Simulation summary

DFT (r2SCAN) predicts that O8 Pb2 Zr3 (C2/m) has an average volume per atom of 16 Å^3/atom. PBEsol+DMFT predicts that Fe1 Mn1 Pd1 Rh1 (I$\bar{4}$m2) (under 9 GPa) has a calculated E$_{gap}$ of 0.0 eV. When unstrained CsH5P2O8 (P-1) is measured, the volume is 12.22 Å³/atom (diffraction). DFT (PBEsol) predicts that CsH5P2O8 (P-1) (+1.5% biaxial strain in the (100) plane) has an average volume per atom of 12 Å^3/atom. hybrid DFT (HSE06) predicts that Ag2SnSe3 (Cmc21) (-4.5% biaxial strain in the (001) plane) has a calculated min. direct gap of 0.582 eV.